As measured, Ga2S3 (Cc) has a volume of 21.34 Å³/atom (294 K, diffraction). According to HSEsol, alpha′-Ga2S3 in Cc has a volume of 21 Å³ per atom.
Measurements on Pb (Fm-3m) find a C44 of 14.98 GPa (fcc, single crystal, 296 K). According to AM05, Pb in Fm-3m has an elastic constant C33 of 54.0 GPa, an elastic constant C44 of 20.1 GPa and an elastic constant C66 of 20.1 GPa.
Experiment gives CsOH (Cmcm) a formation enthalpy of -1.448 eV/atom (298 K). According to r2SCAN+D4, CsOH in Cmc21 has a formation energy of -1.4 eV per atom.
In experiments on Pt3Ho (Pm-3m), a = 4.058 Å (ordered Cu3Au type). According to PBE0, Pt3Ho in Pm-3m has a lattice constant a of 4.070 Å.
In experiments on SrB4O7 (Pmn21), the formation enthalpy is -3332.6 kJ/mol, or -2.8783 eV/atom (orthorhombic, 298 K). At the HSE06 hybrid DFT level, SrB4O7 in Pmn21 shows a formation energy of -2.7 eV per atom.
At the r2SCAN meta-GGA level, 3R-InCuO2 (remark: the highest of several in any direction) shows a LO phonon at Γ of 722 cm⁻¹.
According to r2SCAN meta-GGA, EuPd2Si2 in I4/mmm has a volume of 18 Å³ per atom.
Experiment gives Fe2ZnO4 (Fd-3m) a smallest direct gap of 2.3 eV (spinel, optical). At the HISS level, spinel Fe2ZnO4 (r2SCAN+U relaxed structure) shows a calculated least direct gap of 3.85 eV.
At the HSE06 hybrid DFT level, defect chalcopyrite In2HgTe4 shows a formation energy of -0.4 eV per atom.
According to r2SCANh, chalcopyrite AgFeSe2 in I-42d has a calculated least direct gap of 1.70 eV.
In the lab, RhTi (phase not stated) shows a Debye temperature of 383 K (calorimetric). At the DFT (PBE) level, RhTi in P4/mmm shows a longitudinal speed of sound of 5.55 km/s, a transverse speed of sound of 2.44 km/s and a Debye temperature of 333 K.
When MoCaO4 (I41/a) is measured, the formation enthalpy is -1546 kJ/mol, or -2.671 eV/atom (298 K, Kubaschewski's thermochemical tables). At the rVV10 level, scheelite-type MoCaO4 in I41/a shows a formation energy of -2.8 eV per atom.